{"compound": "Al1 Lu1 Mg1 Se4", "space_group": "Imma", "method": "r²SCANh", "volume per atom [Å3/atom]": 24.1}
{"compound": "Ba2CaMoO6", "space_group": "I4/m", "method": "r²SCAN+rVV10", "volume per atom [Å3/atom]": 14.6, "measured": "Ba2CaMoO6 (Fm-3m): volume = 14.71 Å³/atom (diffraction)"}
{"compound": "Ba7BiCu4Ir4O24", "space_group": "P-4", "method": "r²SCAN+U", "volume per atom [Å3/atom]": 13.4}
{"compound": "Cs1 Ga1 Se2", "space_group": "I-4m2", "method": "r²SCAN", "volume per atom [Å3/atom]": 29.7}
{"compound": "NiFe2AsTe2", "space_group": "P21/m", "method": "r²SCAN", "volume per atom [Å3/atom]": 23.0}
{"compound": "K2FeSi3O9", "space_group": "P-1", "method": "r²SCAN+U", "volume per atom [Å3/atom]": 12.9}
{"compound": "CsHf5Ta2N8", "space_group": "P-6m2", "method": "r²SCAN", "volume per atom [Å3/atom]": 12.6}
{"compound": "K2Yb7", "space_group": "P-3m1", "method": "r²SCAN+rVV10", "volume per atom [Å3/atom]": 39.7}